Crystal & Space group & System & Functional & Remark & Result & measured \\
\hline
(11-20) trigonal Ga3AlAs4 surface & P3m1 & 10.0-Å-thick slab & PET-OMat-S (machine-learned potential) & - & surface energy 0.5 J/m^2 & - \\
(11-20) high-pressure rhombohedral KO3Cl surface & - & 5.7-Å-thick slab & PBE & - & calculated energy band gap 5.5 eV & bulk KO3Cl (P21/m): band gap = 8.0 eV (reflection and photoemission yield spectra) \\
thortveitite-type indium germanate & C2/m & Sb-for-Ge substitution, sublattice concentration 1/6 & PBE+D3(BJ) & doubtful: it includes the strain energy of another functional's geometry & substitution energy E_sub 2.7 eV & - \\
trigonal GeSi7C8 & P3m1 & Ga-for-Si substitution (site 6 of 7), 14.3% Ga-doped & PBE+D3(BJ) & doubtful & net spin magnetic moment per cell 0.012 Bohr magnetons; maximum local spin moment 0.036 Bohr magnetons & - \\
monoclinic W2S3Se & Cm & atomically thin sheet, 5 layers thick & PBE+D3(BJ) & - & mean nearest-neighbor separation 2.427 Å; geometric thickness (center to center of the outermost atoms) 27.99 Å; average interlayer distance d 6.171 Å & - \\
rhombohedral PbCdSSe & R3m & - & PBEsol & - & average volume per atom 24 A^3/atom & - \\
β-Ga2O3 & C2/m & (100) surface, 6.0 Å film & PBE & - & E_vac − E_CBM 5.0 eV & electron affinity = 4 eV (single crystal, (100) face, photoemission spectroscopy) \\
rhombohedral Na2TaNbO6 & R3 & - & HSE06@PBE & - & calculated energy band gap 4.5 eV & - \\